When HfC (Fm-3m) is measured, a = 4.636 Å (powder, X-ray diffraction) and the density is 12.67 g/cm³ (fcc). We ran PBE on NaCl-type HfC and found that its lattice parameter along the a axis is 4.652 Å, its density is 12.57 g/cm^3, its nearest-neighbor distance averaged over all atoms is 2.326 Å, its minimum distance from C to its nearest neighbors is 2.326 Å and its maximum first-shell bond length around carbon is 2.326 Å.
When FeAlO3 (space group R32) (at 6 GPa) is calculated with HSE03, the computed bandgap energy is 3.63 eV.
We ran EAM (force field) on CoCu intermetallic (space group Cmmm) and found that its cell volume per atom is 11.7 Å³ per atom.
When unstrained SnS (orthorhombic puckered-layer (Pmcn), Pnma) is measured, the smallest direct gap is 1.28 eV (300 K, polarized reflection/transmission). When tin sulfide (SnS) (space group Pnma) (-1% uniaxial strain along [001]) is calculated with GLLB-SC, the computed minimum direct band gap is 1.343 eV.